Task: estimate the r²SCAN result for KH2PO2 (C2/c).
Answer: electronic contribution to the dielectric constant 2.31, ionic permittivity 2.13, optical refractive index 1.52, refractive index anisotropy (Δn) 0.022, below-gap reflectance 0.043 and electronic polarisability 6.13 Å³ per formula unit

Q: What does HSE06 give for CaCO3 (P321)?
A: The electronic contribution to the dielectric constant is 2.53, the optical refractive index is 1.59, the refractive index anisotropy (Δn) is 0.159, the below-gap reflectance is 0.052 and the electronic polarisability is 4.97 Å³ per formula unit.
Experimentally, CaCO3 (R-3c) has an electronic permittivity of 2.63 (in the basal plane, infrared reflectance) and a refractive index of 1.59 (293 K). Experimentally, CaCO3 (calcite, R-3c) has a size of the birefringence of 0.172 (optically negative).